First-principles data

Formula; Space group; System; Method; Remark; Result; expt.
ZnF₂; P3₁21; -; r2SCAN0; -; theoretical smallest direct gap 7.353 eV; ZnF2 (P42/mnm): band gap = 7.0 eV
Pb₂TiTaO₆; P4/mmm; +0.5% uniaxial strain along [100]; DFT (PBE); -; volume 13.3 Å³ per atom; -
Ba₂Au₃Sb₃O₈; R32; -; TPSS; doubtful: it includes the strain energy of another functional's geometry; formation energy -1.02 eV per atom; -
ZrTiH₂; Pmmm; +2% uniaxial strain along [010]; DFT (PBEsol); -; "longest distance from Zr to its first shell of neighbours 2.016 Å; mean transverse strain -0.576 %"; -
Sn₅S₃Se₇; Cm; +1.6% biaxial strain in the (010) plane; PBE+D3(BJ); doubtful: the k-points may have missed a band edge, or a crossing of bands; theoretical band gap 0.66 eV; -
cubic SrTiO₃; -; -1% biaxial strain in the (001) plane; rigid-ion Morse (force field); -; volume 12.0 Å³ per atom; unstrained SrTiO3 (Pm-3m): volume = 11.91 Å³/atom (diffraction)
MgInAlO₄; R3m; -; DFT (PBE); -; lowest optical phonon at the zone centre (negative if imaginary) 117.7 cm⁻¹; -
Fe₃Co₂Mn; P3̄m1; +1% biaxial strain in the (0001) plane; DFT (PBEsol); -; volume 11.1 Å³ per atom; -
VNbCN; P4/mmm; +1.2% biaxial strain in the (001) plane; DFT (PBEsol); -; "lattice constant a 3.043 Å; lattice constant c 4.301 Å; density 7.085 g/cm³; mean distance to the nearest neighbour 2.150 Å; shortest distance from V to its first shell of neighbours 2.150 Å; longest distance from V to its first shell of neighbours 2.151 Å"; -
hcp Ir; P63/mmc; -3% biaxial strain in the (11-20) plane; GFN1-xTB (tight binding); -; "energy relative to the unstrained cell 34.24 meV/atom; mean in-plane stress, positive in tension -12.09 GPa"; -
ZrSi2O6; C2; -; DFT (PBE); -; mean electron effective mass 0.66 electron masses; -
RhCo6Ni5; P3m1; -0.8% uniaxial strain along [0001]; DFT (PBE); -; mean transverse strain 0.196 %; -
AgF₂H; R3̄m; -; DFT (PBE); -; mean electron effective mass 0.58 electron masses; -
EuPtAlGa2; Imm2; -; DFT (r2SCAN); doubtful: it includes the strain energy of another functional's geometry; formation energy -0.84 eV per atom; -
CoPtSi₂; P2₁; +2.25% biaxial strain in the (010) plane; DFT (PBEsol); -; "longest distance from Si to its first shell of neighbours 3.140 Å; strain normal to the (010) plane -2.845 %"; -
InGaAlP3; P3m1; -3% biaxial strain in the (0001) plane; RPBE; -; "energy relative to the unstrained cell 21.11 meV/atom; mean in-plane stress, positive in tension -5.017 GPa"; -
SnSi5C4Ge2; R3; -; DFT (PBEsol); -; volume 14.3 Å³ per atom; -
Ca₂SnO₄; Pbam; -; DFT (PBE); -; longest distance from Sn to its first shell of neighbours 2.172 Å; -
LiLaRu₂O₆; Imm2; -; DFT (r2SCAN); -; "density of states within about 0.2 eV of the Fermi level 0.328 states/eV per atom; spin polarisation near the Fermi level -99.81 %; largest spin moment on one atom 1.431 μB"; -
TaO₂F; P4₂/mmc; at 6 GPa; mBJ; doubtful; hole mass (harmonic mean over directions) 2.442 m_e; -
TiSiC2; P63mc; -; DFT (r2SCAN); doubtful: it includes the strain energy of another functional's geometry; formation energy -0.24 eV per atom; -
HfZr₂TiO₈; Cm; +0.75% biaxial strain in the (010) plane; DFT (PBEsol); -; "energy relative to the unstrained cell 1.368 meV/atom; mean in-plane stress, positive in tension 2.369 GPa"; -
rock-salt MoN; Fm-3m; on the lattice of TiN; LAK; -; theoretical band gap 0.00 eV; unstrained MoN (B1, Fm-3m): band gap = 0 eV (a metal, no gap)
AgAl₅S₈; F4̄3m; -; DFT (PBE); -; lowest optical phonon at the zone centre (negative if imaginary) 91.36 cm⁻¹; -